DFT results

With PET-OMAD-S+D3(BJ) (machine-learned potential), we obtain for C10H4N2S2 in P-1 (at 2 GPa) a V/N of 10.5 Å3/atom. In experiments on C10H4N2S2 (P-1) at ambient pressure, the volume is 12.78 Å³/atom (173 K, diffraction).
Calculations on Ag2 Al5 Cu2 Ni1 in Cm with DFT (PBEsol) yield a V/N of 14.8 Å3/atom.
With DFT (PBEsol), we obtain for Ag2CdSiS2Se2 in C2 a V/N of 23.1 Å3/atom.
With r2SCAN meta-GGA, we obtain for AmO2 in Fm-3m a V/N of 12.9 Å3/atom. In the lab, AmO2 (Fm-3m) shows a volume of 12.95 Å³/atom (diffraction).
Calculations on C1 Si3 Sn4 in Amm2 (-0.5% biaxial strain in the (001) plane) with GFN1-xTB (tight binding) yield a V/N of 23.2 Å3/atom.
With optB88-vdW, we obtain for Cd3 Mg1 S3 Se1 in Pmmm a V/N of 21.0 Å3/atom.
With HSE06+D3, we obtain for Hf4 S3 Se7 Sn1 in P3m1 (-0.8% uniaxial strain along [1-100]) a V/N of 24.8 Å3/atom.
Calculations on Al1 Au3 Ni1 Pd3 in Ama2 with EAM (force field) (remark: doubtful: it relaxed to a cell whose proportions differ from the given one's by over 8%) yield a V/N of 15.4 Å3/atom.